DFT results

r²SCAN+rVV10 gives tetragonal Au₃GeTe₄ (space group I-42m, tetragonal) an E_f of 0.00 eV/atom.
r2SCAN predicts that orthorhombic TlIr₃O₆ (space group Cmcm, orthorhombic) has a maximum local magnetic moment of 0.09 Bohr magnetons, a μ0M of 0.04 T and a magnitude of the spin polarization at the Fermi level of 34 %.
PET-MAD, by classical dynamics gives cubic RuOsSi₂ (space group Fm-3m, cubic) (temperature: 1600) a mean αL (300–1600 K) from uMLIP molecular dynamics of 11.8 ppm/°C.
r²SCAN+rVV10 predicts that orthorhombic Cs₃SiB₁₁H₂ (space group Cmcm, orthorhombic) has an E_f of -0.17 eV/atom.
r2SCAN predicts that monoclinic K₁₀NaLa₉H₂O₁₈ (space group C2/m, monoclinic) has an E_f of -2.57 eV/atom.
RPBE predicts that the (001) surface of Mo5As4 (space group I4/m) (slab: large) has a DFT (RPBE) adsorption energy for N* of -2.29 eV.
r²SCAN+rVV10 predicts that trigonal KLa₃In₂Te₃ (space group P3m1, trigonal) has a mass per unit volume of 5.73 g/cm^3, an energy above the convex hull of competing phases of 0 meV per atom, an E_coh per atom of 4.35 eV/atom and a DOS at the Fermi level of 0.26 per eV per atom.
r²SCAN+rVV10 predicts that Rb2In6WMo23Se10S14 (space group Pm) has a shear modulus of 23 GPa and a Young's modulus E of 59 GPa.
r2SCAN predicts that rhombohedral FeCo₃Si₄ (space group R3, rhombohedral) has a shear modulus of 137 GPa and a Young's modulus E of 341 GPa.
r²SCAN+rVV10 predicts that monoclinic Ag₁₆Cd₇MoSi₈Te₈Se₂₄ (space group Cm, monoclinic) has a mean atomic volume of 26.3 Å3/atom.
r2SCAN predicts that monoclinic CaNi₉Rh₃Ge₂As₅ (space group Pm, monoclinic) has a mean atomic volume of 13.9 Å3/atom.
r²SCAN+rVV10 gives cubic Na₂O (space group Fm-3m, cubic) a mean atomic volume of 13.6 Å3/atom. In experiments on it, the volume is 14.25 Å³/atom (diffraction).
r²SCAN+rVV10 gives B5As3S3 (space group Pna21) a bulk modulus of 113 GPa.
HSE06+D3 gives tetragonal LiCuI₂ (space group I-42d, tetragonal) an E_f of -0.80 eV/atom.
r2SCAN gives NdThB2CN3 (space group R32) (remark: 4f moments left out) a total magnetic moment per atom of 0.00 μB/atom.
r2SCAN gives monoclinic Sc₄V₆C₉ (space group Cm, monoclinic) a mean atomic volume of 10.6 Å3/atom.